Computed values

HSE06@PBE predicts that monoclinic HfO8Si3 in C2/m has a calculated largest eigenvalue gap in the neighborhood of the Fermi level of 5.492 eV and a calculated energy gap between occupied and unoccupied states of 5.492 eV.

r2SCAN predicts that a neutral Mg_Al center in T2-Al2C2Mg (periodic cell with 30 atoms) has a calculated largest eigenvalue gap in the neighborhood of the Fermi level of 2.204 eV and a calculated energy gap between occupied and unoccupied states of 0.000 eV.

revPBE+D3(BJ) predicts that a neutral Zn vacancy (site 1 of 3) in CdZn3O4 in P3m1 (32-atom cell) (remark: doubtful: the moment doesn't fit the electron count, so bands are partly filled on this k-mesh) has a calculated largest eigenvalue gap in the neighborhood of the Fermi level of 0.654 eV and a calculated energy gap between occupied and unoccupied states of 0.000 eV. Experimentally, CdZn3O4 (alloy, P63mc) has a band gap of 2.46 eV (film, near-band-edge luminescence).

HSE06 gives a Cl_Se center in a sheet of MoSSe (dopant: Cl, 25%) (remark: doubtful: the moment doesn't fit the electron count, so bands are partly filled on this k-mesh) a calculated largest eigenvalue gap in the neighborhood of the Fermi level of 0.989 eV, a calculated energy gap between occupied and unoccupied states of 0.000 eV, a total spin magnetic moment of the cell of 0.556 μB and a maximum local spin moment of 0.320 μB.

PBE predicts that a neutral O vacancy (1-fold site) in Ga3PO7 in R3m (33-atom cell) has a calculated largest eigenvalue gap in the neighborhood of the Fermi level of 2.657 eV and a calculated energy gap between occupied and unoccupied states of 2.657 eV.

HSE06 predicts that a neutral Cu_i center in delafossite CuLaO2 in R-3m ((0001) biaxial strain ε = -1.5% (indexed on the ordered crystal's axes), 28 atoms per cell) has a calculated largest eigenvalue gap in the neighborhood of the Fermi level of 1.984 eV, a calculated energy gap between occupied and unoccupied states of 0.867 eV, a total spin magnetic moment of the cell of 1 μB and a maximum local spin moment of 0.113 μB.

HSE06@PBE gives a Cd_Zn center (site 2 of 2) in trigonal MgZn2Se3 (magnesium zinc selenide) in P3m1 (substitution level 1/8) a calculated largest eigenvalue gap in the neighborhood of the Fermi level of 2.402 eV and a calculated energy gap between occupied and unoccupied states of 2.402 eV.

PBE0@PBE predicts that a neutral v_In center in rhombohedral ordered In0.5Ga0.5N in R3m (periodic cell with 28 atoms) has a calculated largest eigenvalue gap in the neighborhood of the Fermi level of 1.403 eV, a calculated energy gap between occupied and unoccupied states of 1.403 eV, a total spin magnetic moment of the cell of 3 μB and a maximum local spin moment of 0.263 μB. Experimentally, In0.5Ga0.5N (alloy, wurtzite, P63mc) has a band gap of 1.75 eV (film, 295 K, optical absorption).

HSE06@PBE predicts that CuPt-ordered Ga0.5Al0.5As has a calculated largest eigenvalue gap in the neighborhood of the Fermi level of 1.318 eV and a calculated energy gap between occupied and unoccupied states of 1.318 eV.

PBEsol gives SnGe3TeSe3 in Pm a calculated largest eigenvalue gap in the neighborhood of the Fermi level of 0.591 eV and a calculated energy gap between occupied and unoccupied states of 0.591 eV.

PBEsol gives a neutral O vacancy (site 9 of 10) in YScSiO5 in C2 (32-atom cell) a calculated largest eigenvalue gap in the neighborhood of the Fermi level of 2.644 eV and a calculated energy gap between occupied and unoccupied states of 2.644 eV.

PBEsol gives rhombohedral ordered Ga0.6Al0.4As in R3m a calculated largest eigenvalue gap in the neighborhood of the Fermi level of 0.656 eV and a calculated energy gap between occupied and unoccupied states of 0.656 eV. When Ga0.6Al0.4As (alloy, F-43m) is measured, the band gap is 1.92 eV (film, 296 K, band-edge photoluminescence peak energy, composition by AES).

LDA gives a neutral As vacancy (site 2 of 3) in Al2AsP in P3m1 (48-atom cell) (remark: doubtful: the moment doesn't fit the electron count, so bands are partly filled on this k-mesh) a calculated largest eigenvalue gap in the neighborhood of the Fermi level of 0.315 eV and a calculated energy gap between occupied and unoccupied states of 0.000 eV.

r2SCAN+D3(BJ) predicts that a Si_Ga center in hexagonal GaAl2N3 (gallium aluminum nitride) in P6_3mc (dopant: Si, 25%) (remark: doubtful) has a calculated largest eigenvalue gap in the neighborhood of the Fermi level of 2.682 eV. As measured, GaAl2N3 (alloy, P63mc) has a band gap of 4.87 eV (film, optical transmittance and reflectance).

PBEsol gives a neutral Al_Ga center in orthorhombic Al2AsGaP2 in Imm2 (periodic cell with 30 atoms) a calculated largest eigenvalue gap in the neighborhood of the Fermi level of 1.324 eV and a calculated energy gap between occupied and unoccupied states of 1.324 eV.

LDA gives trigonal InGa2Al3N6 (indium gallium aluminum nitride) in P3m1 a calculated largest eigenvalue gap in the neighborhood of the Fermi level of 1.135 eV and a calculated energy gap between occupied and unoccupied states of 1.135 eV.

HSEsol predicts that orthorhombic rubidium bromide (RbBr) in Immm (ε_biaxial = +3%, strain plane (110)) has a calculated largest eigenvalue gap in the neighborhood of the Fermi level of 5.102 eV and a calculated energy gap between occupied and unoccupied states of 5.102 eV. Measurements on unstrained RbBr (Fm-3m) find a band gap of 7.5 eV (at an uncertain temperature).

HSE03 gives orthorhombic caesium perrhenate (CsReO4) in Fddd a calculated largest eigenvalue gap in the neighborhood of the Fermi level of 5.244 eV and a calculated energy gap between occupied and unoccupied states of 5.244 eV.

r2SCAN predicts that a neutral v_P center (site 2 of 6) in trigonal In3Ga2AlP6 (indium gallium aluminum phosphide) in P3m1 (periodic cell with 36 atoms) (remark: doubtful) has a calculated largest eigenvalue gap in the neighborhood of the Fermi level of 0.584 eV.

r2SCAN predicts that P substituting for C (4-fold site) in SnSi2C3 in Imm2 (1 in 15) has a calculated largest eigenvalue gap in the neighborhood of the Fermi level of 0.937 eV and a calculated energy gap between occupied and unoccupied states of 0.000 eV.

r2SCAN predicts that Pb substituting for Fe in rhombohedral BiFeO3 in R3c (1 in 6) (remark: doubtful) has a calculated largest eigenvalue gap in the neighborhood of the Fermi level of 0.784 eV.

HSE06@PBE predicts that a neutral Al_In center in orthorhombic MgInAlO4 (magnesium indium aluminum oxide) in Imma (periodic cell with 28 atoms) has a calculated largest eigenvalue gap in the neighborhood of the Fermi level of 4.462 eV and a calculated energy gap between occupied and unoccupied states of 4.462 eV.

TPSS predicts that rhombohedral AsAu3S3 in R3c has a calculated largest eigenvalue gap in the neighborhood of the Fermi level of 1.303 eV and a calculated energy gap between occupied and unoccupied states of 1.303 eV.

rev-vdW-DF2 predicts that a Te_As center (next to 6 Na and 3 Sr) in hexagonal NaSrAs (sodium strontium arsenide) in P-62m (substitution level 1/9) has a calculated largest eigenvalue gap in the neighborhood of the Fermi level of 0.737 eV and a calculated energy gap between occupied and unoccupied states of 0.000 eV.

HSE06@PBE predicts that rock-salt magnesium monosulfide in Fm-3m has a calculated largest eigenvalue gap in the neighborhood of the Fermi level of 3.825 eV and a calculated energy gap between occupied and unoccupied states of 3.825 eV.

HSE06@PBE predicts that orthorhombic aluminum monophosphide (AlP) in Imm2 (ε_biaxial = +0.8%, strain plane (110)) has a calculated largest eigenvalue gap in the neighborhood of the Fermi level of 2.281 eV and a calculated energy gap between occupied and unoccupied states of 2.281 eV. As measured, unstrained AlP (F-43m) has a band gap of 2.5 eV (4 K, excitonic edge of the indirect gap).

PBEsol+D3 gives a N_S center in orthorhombic ordered InSe0.5S0.5 in Pmn2_1 (dopant: N, 25%) (remark: doubtful: the k-points may have missed a band edge, or a crossing of bands) a calculated largest eigenvalue gap in the neighborhood of the Fermi level of 0.418 eV.

HSE06 predicts that a neutral Li_In center in chalcopyrite lithium indium ditelluride (periodic cell with 32 atoms) has a calculated largest eigenvalue gap in the neighborhood of the Fermi level of 2.108 eV and a calculated energy gap between occupied and unoccupied states of 0.000 eV. In experiments on undoped LiInTe2 (tetragonal, I-42d), the band gap is 1.5 eV (direct).

PBEsol gives a neutral O_i center in monoclinic strontium tungsten oxide (SrWO4) in C2/c (periodic cell with 24 atoms) (remark: doubtful: it relaxed to a cell whose proportions differ from the given one's by over 8%) a calculated largest eigenvalue gap in the neighborhood of the Fermi level of 3.684 eV and a calculated energy gap between occupied and unoccupied states of 3.684 eV.

TPSS gives rhombohedral Bi2GeTe4 in R-3m a calculated largest eigenvalue gap in the neighborhood of the Fermi level of 0.562 eV and a calculated energy gap between occupied and unoccupied states of 0.562 eV. Experimentally, Bi2GeTe4 (R-3m) has an optical gap of 0.23 eV (298 K).

LDA gives orthorhombic F2INaO2 in Cmcm a calculated largest eigenvalue gap in the neighborhood of the Fermi level of 4.175 eV and a calculated energy gap between occupied and unoccupied states of 4.175 eV.

r2SCAN+D4 predicts that In substituting for Cd (site 3 of 3) in Cd3HgS3Se in P3m1 (8.33% In) has a calculated largest eigenvalue gap in the neighborhood of the Fermi level of 0.673 eV and a calculated energy gap between occupied and unoccupied states of 0.000 eV.